Q: What does MACE-MPA-0 (machine-learned potential) give for LaNbO6Pb2 (I4/m, tetragonal) (remark: without LO-TO splitting)?
A: The maximum zone-center phonon frequency (no LO-TO splitting) is 729 cm^-1.

Task: estimate the GGA-PBEsol result for BaFeO6Se (P312, trigonal) (remark: without LO-TO splitting).
Answer: maximum zone-center phonon frequency (no LO-TO splitting) 703 cm^-1

Q: What does GGA-PBEsol give for ordered Ga0.25Al0.75N (C2/m, monoclinic) (-3% equibiaxial strain in (001)) (remark: without LO-TO splitting)?
A: The maximum zone-center phonon frequency (no LO-TO splitting) is 766 cm^-1.

Q: What does GGA-PBEsol give for Na2YLiI5Br (P1) (remark: without LO-TO splitting)?
A: The maximum zone-center phonon frequency (no LO-TO splitting) is 228 cm^-1.

Q: What does GGA-PBEsol give for Co6TaTi (P4/mmm, tetragonal) (remark: without LO-TO splitting)?
A: The maximum zone-center phonon frequency (no LO-TO splitting) is 286 cm^-1.

Q: What does r²SCAN give for CdZnSe2 (Cm) (remark: without LO-TO splitting)?
A: The maximum zone-center phonon frequency (no LO-TO splitting) is 211 cm^-1.

Q: What does HSEsol give for Ti2ZnGe (P4/mmm) (remark: without LO-TO splitting)?
A: The maximum zone-center phonon frequency (no LO-TO splitting) is 348 cm^-1.

Task: estimate the GGA-PBEsol result for MgNSc2 (P63/mmc, hexagonal) (remark: without LO-TO splitting).
Answer: maximum zone-center phonon frequency (no LO-TO splitting) 483 cm^-1

Q: What does PET-OMat-S (machine-learned potential) give for In2AlN2As (P3m1) (on the lattice of In2AlN2P) (remark: without LO-TO splitting)?
A: The maximum zone-center phonon frequency (no LO-TO splitting) is 725 cm^-1.

Task: estimate the GGA-PBEsol result for ordered Al0.25In0.75P (P-43m, cubic) (uniaxial strain ∥ [111]: -3%, transverse dimensions constant) (remark: without LO-TO splitting).
Answer: maximum zone-center phonon frequency (no LO-TO splitting) 420 cm^-1

Q: What does HSE give for ordered Na0.5Li0.5AuF4 (C2/m, monoclinic) (+3.6% equibiaxial strain in (001)) (remark: without LO-TO splitting)?
A: The maximum zone-center phonon frequency (no LO-TO splitting) is 610 cm^-1.

Task: estimate the GGA-PBEsol result for ordered Sc0.2Ga0.2Al0.6N (Imm2, orthorhombic) (remark: without LO-TO splitting).
Answer: maximum zone-center phonon frequency (no LO-TO splitting) 798 cm^-1

Experiment gives unstrained HgS (P3121) a highest zone-centre phonon of 342 cm⁻¹ (Raman and infrared spectroscopy).
Task: estimate the PET-MAD-S 1.6+D3(BJ) (machine-learned potential) result for cinnabar (mercury sulfide) (P3221, trigonal) (ε_biax = +1.6% in the (11-20) plane, all other strains zero) (remark: without LO-TO splitting).
Answer: maximum zone-center phonon frequency (no LO-TO splitting) 338 cm^-1

Q: What does GGA-PBEsol give for GeSi6C (R3m) (at 10 GPa) (remark: without LO-TO splitting)?
A: The maximum zone-center phonon frequency (no LO-TO splitting) is 781 cm^-1.

Q: What does PET-OMat-S (machine-learned potential) give for AsNaS2 (R-3m, rhombohedral) (remark: without LO-TO splitting)?
A: The maximum zone-center phonon frequency (no LO-TO splitting) is 277 cm^-1.

Task: estimate the GGA-PBEsol result for AgLaOSe (P4/nmm, tetragonal) (+2% [001] uniaxial strain) (remark: without LO-TO splitting).
Answer: maximum zone-center phonon frequency (no LO-TO splitting) 430 cm^-1

Q: What does Stillinger-Weber (force field) give for ordered HgSe0.6Te0.4 (Imm2, orthorhombic) (remark: without LO-TO splitting)?
A: The maximum zone-center phonon frequency (no LO-TO splitting) is 210 cm^-1.

Q: What does r²SCAN give for GaZn3 (I4/mmm, tetragonal) (remark: without LO-TO splitting)?
A: The maximum zone-center phonon frequency (no LO-TO splitting) is 172 cm^-1.

Experimentally, unstrained BaMoO4 (I41/a) has a highest zone-centre phonon of 892 cm⁻¹ (spontaneous Raman).
Q: What does GGA-PBEsol give for tetragonal barium molybdate (+0.8% [100] uniaxial strain) (remark: without LO-TO splitting)?
A: The maximum zone-center phonon frequency (no LO-TO splitting) is 892 cm^-1.

Task: estimate the HSE result for BaCaMg2In2 (P-3m1) (remark: without LO-TO splitting).
Answer: maximum zone-center phonon frequency (no LO-TO splitting) 231 cm^-1

Q: What does rVV10 give for HfS4Se2V2 (P-3m1, trigonal) (cell parameters taken from TiV2S4Se2) (remark: without LO-TO splitting)?
A: The maximum zone-center phonon frequency (no LO-TO splitting) is 359 cm^-1.

Q: What does GGA-PBEsol give for Al6Ga2Ni (P-62m, hexagonal) (remark: without LO-TO splitting)?
A: The maximum zone-center phonon frequency (no LO-TO splitting) is 323 cm^-1.

Q: What does HSE give for Cu4Ni (I4/m, tetragonal) (-1.2% equibiaxial strain in (001)) (remark: without LO-TO splitting)?
A: The maximum zone-center phonon frequency (no LO-TO splitting) is 236 cm^-1.

Task: estimate the r²SCAN result for AgCoInPd (Pmmm, orthorhombic) (shear strain of +4.5% between the [001] and [010] directions) (remark: without LO-TO splitting).
Answer: maximum zone-center phonon frequency (no LO-TO splitting) 195 cm^-1